compound  symmetry  expt.  method  birefringence Δn  refractive index n
alpha-SnS  Pnma  SnS (Pnma): refractive index = 3.6 (single crystal, doped, infrared reflectivity)  r²SCAN, of the electrons alone, at long wavelengths  0.279  3.529